Simulation summary

MEAM (force field) gives MnFe3 [R-3m] (+2.4% uniaxial strain along [0001]) a strain energy of 5.611 meV per atom and a uniaxial stress (tension positive) of 6.154 GPa.
hybrid DFT (HSE06) gives LiVPt2 [P4/mmm] (remark: doubtful: it includes the strain energy of another functional's geometry) a heat of formation of -0.64 eV per atom.
DFT-PBEsol gives Pb2Sn2MgCdS6 [C2] (on the lattice of Pb2Sn2MgCdSe6) (remark: doubtful: a control may not isolate what it is meant to, or may not be quite as described) a calculated band gap E$_g$ of 0.65 eV.
MS0 predicts that Ni$_5$Co$_3$ [Pmm2] has a net spin moment of 1.14 μB per atom.
r2SCAN+D3(BJ) gives C$_2$Br$_3$N [Cmc2$_1$] (under 3 GPa) a hole eff. mass (directional harmonic avg.) of 1.161 m₀.
rVV10 gives yttrium oxyiodide [P4/nmm] (using the PuOI cell parameters) a mean nearest-neighbour distance of 2.669 Å and an average Y-site bond length (4 nearest neighbors) of 2.284 Å.
PBEsol+DMFT predicts that VTa$_2$O$_6$ [P4$_2$/mnm] (+1% isotropic strain within the (100) plane) (remark: not the ground state) has a calculated band gap E$_g$ of 2.17 eV.
hybrid DFT (HSE06) gives Y6WO12 [R-3] a strong-absorption onset (α = 10 μm⁻¹) of 5.014 eV, a reflectivity at 589 nm of 11.73 %, a RI at 589 nm of 2.042, an extinction coefficient κ (λ = 589 nm) of 0.000, a RI at 193 nm of 1.992 and an extinction coefficient κ (λ = 193 nm) of 0.531.
PBEsol+D3(BJ) predicts that C4H12I4N2 [P-1] (at 3 GPa) (remark: doubtful) has a m$_e$* of 1.24 m₀.
DFT (r2SCAN) predicts that vacancy-ordered double perovskite cesium hexachlorotellurate has a volume of 32.6 A^3/atom. As measured, it has a volume of 31.69 Å³/atom (diffraction).
DFT (r2SCAN) gives lanthanum dicarbide [C2/m] a N(E) within ~0.2 eV of E$_F$ of 0.129 states/eV per atom, an arithmetic mean of the Voigt and Reuss shear moduli of 37.80 GPa, a Young's modulus (Voigt–Reuss–Hill average) of 100.2 GPa, a Poisson's ratio (Voigt–Reuss–Hill average) of 0.326, a polycrystalline longitudinal sound velocity of 5.041 km s⁻¹ and a transverse acoustic velocity v$_T$ in polycrystalline form of 2.564 km s⁻¹.
mBEEF predicts that Co$_8$Ti [I4/mmm] (ε_[001] = -2.4%, uniaxial) (remark: doubtful) has a calculated band gap E$_g$ of 0.00 eV.
hybrid DFT (HSE06) gives Co2NiCu [P4mm] (remark: doubtful: it includes the strain energy of another functional's geometry) a heat of formation of 0.03 eV per atom.
WC gives CsIF [I4/mmm] a min. optical phonon freq. at Γ (imag. as negative) of 35.97 cm^-1.
MS-B86bl predicts that CaMoF6 [R-3m] has a N(E) within ~0.2 eV of E$_F$ of 0.690 states/eV per atom, a spin polarization near the Fermi level of 100 % and a largest single-site spin moment (m$_{max}$) of 1.738 μ_B.
MACE-MPA-0 (machine-learned potential) gives Co$_3$Mn [P6$_3$/mmc] (-1% isotropic strain within the (0001) plane) a volume of 10.9 A^3/atom.
DFT-PBEsol predicts that PbSb2O6 [P-31m] (-0.75% uniaxial strain along [1-100]) has a volume of 14.7 A^3/atom. In experiments on unstrained PbSb2O6 (P-31m), the volume is 14.49 Å³/atom (diffraction).
PBEsol+DMFT gives Co4NiAg3 [R-3m] (on the lattice of Co4NiCu3) a largest lasting magnetic moment of any d shell in the paramagnetic regime of 0.914 μ_B, a largest instantaneous d-shell moment m$_{inst}$ of 1.604 μ_B and a quasiparticle mass renormalization of 2.486.
DFT-PBEsol gives Pt$_2$Co$_3$W$_3$ [Pmm2] a heat of formation of 0.09 eV per atom.
DFT (r2SCAN) gives GaB$_2$ [P6/mmm] a N(E) within ~0.2 eV of E$_F$ of 0.148 states/eV per atom.
r2SCAN+rVV10 gives HfScSrBaO$_6$ [F-43m] a N(E) within ~0.2 eV of E$_F$ of 0.674 states/eV per atom.
DFT (r2SCAN) gives CaBiSeS [R3m] a heat of formation of -1.06 eV per atom.
DFT (r2SCAN) predicts that Ta3MoN2 [P3m1] (+3% biaxial strain in the (0001) plane, other dimensions held) has a mean nearest-neighbour distance of 2.186 Å, a shortest Mo–neighbor distance in the first coordination shell of 2.173 Å and a distance from molybdenum to the furthest atom in its first coordination sphere of 2.173 Å.
DFT (r2SCAN) gives Al$_2$Ti [Pmmn] (+1.5% isotropic strain within the (001) plane) a N(E) within ~0.2 eV of E$_F$ of 0.613 states/eV per atom, a strain energy of 4.211 meV per atom and a ⟨σ$_∥$⟩ (tension positive) of 2.889 GPa.
GAM predicts that FeNi$_3$ [Pmmn] (remark: doubtful: the average over energy may be far from the value at the Fermi level itself, and can even change the other way) has a N(E) within ~0.2 eV of E$_F$ of 0.864 states/eV per atom.
mBEEF gives In$_3$BN$_3$P [Cm] a calculated band gap E$_g$ of 0.00 eV.
SCAN gives δ-tantalum mononitride [Fm-3m] a N(E) within ~0.2 eV of E$_F$ of 0.404 states/eV per atom and a mean Fermi speed of 9.907 10⁵ m/s.
DFT-PBEsol predicts that Pd$_3$Ni$_2$Ir$_4$ [Immm] has a calculated band gap E$_g$ of 0.00 eV.
MACE-MPA-0 (machine-learned potential) predicts that SrV2MoO8 [C2/m] (-2.25% biaxial strain in the (010) plane) has a volume of 15.5 A^3/atom.
PET-OMat-S (machine-learned potential) predicts that TiMgTe$_2$ [P6$_3$/mmc] has an arithmetic mean of the Voigt and Reuss shear moduli of 32.08 GPa, a Young's modulus (Voigt–Reuss–Hill average) of 81.38 GPa, an elastic tensor component C$_{11}$ of 91.34 GPa, an elastic tensor component C$_{12}$ of 31.00 GPa, an elastic tensor component C$_{13}$ of 45.47 GPa and an elastic tensor component C$_{33}$ of 106.5 GPa.
PET-OMAD-S (machine-learned potential) gives Zr2TiGe2 [P4/mbm] a min. optical phonon freq. at Γ (imag. as negative) of 97.16 cm^-1.
HSE06+D3(BJ) predicts that C$_{25}$H$_{23}$NSe [C2] has a calculated band gap E$_g$ of 2.59 eV.